r2SCAN predicts that hexagonal Zn4AgSc in P6/mmm, no. 191 has a cell volume per atom of 16 Å3/atom.
r2SCAN predicts that orthorhombic RhCo2Zr3 in Cmmm, no. 65 has a cell volume per atom of 17 Å3/atom.
r2SCAN predicts that orthorhombic Al6GaSc in Cmmm, no. 65 has a cell volume per atom of 17 Å3/atom.
r2SCAN gives cubic Li6NBr3 in Fm-3m, no. 225 a cell volume per atom of 18 Å3/atom. Measurements on it find a volume of 17.59 Å³/atom (diffraction).